rev-vdW-DF2 predicts that Mg2In2S5 (P-3m1) has a V/N of 22.5 A^3/atom.

r²SCAN+rVV10 gives ordered GaSb0.25As0.75 (P-43m, #215) a V/N of 24.0 A^3/atom.

r²SCAN+rVV10 gives CaY5Bi6 (C2/m, #12) a V/N of 31.6 A^3/atom.

DFT (r2SCAN) gives AcN (P63mc) a V/N of 24.9 A^3/atom.

DFT (r2SCAN) gives MgZr3N4 (I4/mmm) a V/N of 11.7 A^3/atom.

hybrid DFT (HSE06) predicts that La2MgGeO6 (R-3, #148) has a V/N of 11.7 A^3/atom.

DFT (r2SCAN) predicts that CaMgGe3O8 (R-3m, #166) (non-spin-polarized) has a V/N of 12.6 A^3/atom.

DFT (r2SCAN) predicts that Dy5Co2Ru (I4/mcm) has a V/N of 22.2 A^3/atom.

r²SCAN+rVV10 predicts that Na2UGeO6 (P21/m, #11) has a V/N of 14.6 A^3/atom.

DFT (r2SCAN) predicts that Ta4Nb2W3 (P-3m1, #164) has a V/N of 17.2 A^3/atom.

DFT (r2SCAN) predicts that Sr7Al12TaO24Se2 (P1) has a V/N of 17.3 A^3/atom.

DFT (r2SCAN) predicts that FeCo5 (Cmmm, #65) has a V/N of 11.1 A^3/atom.

HSEsol gives Zn16Si16Sb31O (C2, #5) a V/N of 26.7 A^3/atom.

DFT-PBEsol predicts that Hf11N12 (P-1, #2) has a V/N of 11.8 A^3/atom.

r²SCAN+rVV10 predicts that Dy4Te3S4 (C2/m, #12) has a V/N of 27.2 A^3/atom.

DFT (r2SCAN) predicts that NaLiAu2Ge2 (Imm2) has a V/N of 19.0 A^3/atom.

DFT (r2SCAN) gives PtO (P42/mmc, #131) a V/N of 12.9 A^3/atom. Measurements on it find a volume of 12.34 Å³/atom (diffraction).

r²SCAN+rVV10 predicts that rock-salt GaTe (Fm-3m) has a V/N of 24.7 A^3/atom. As measured, GaTe (C2/m) has a volume of 29.94 Å³/atom (diffraction).

DFT (r2SCAN) predicts that Ag2PdF4 (I4/mmm, #139) has a V/N of 15.0 A^3/atom.

DFT (r2SCAN) gives CuAu8 (I4/mmm, #139) a V/N of 16.9 A^3/atom.

DFT (r2SCAN) gives Pd15InBi4 (P4/mmm) a V/N of 17.0 A^3/atom.

r²SCAN+U gives SrV4O10 (P-1, #2) a V/N of 12.8 A^3/atom.

DFT (r2SCAN) gives IrPt8Ga7Sn8 (F-43m, #216) a V/N of 19.9 A^3/atom.

r²SCAN+rVV10 gives Ce2CoCuGe4 (Amm2) a V/N of 18.7 A^3/atom.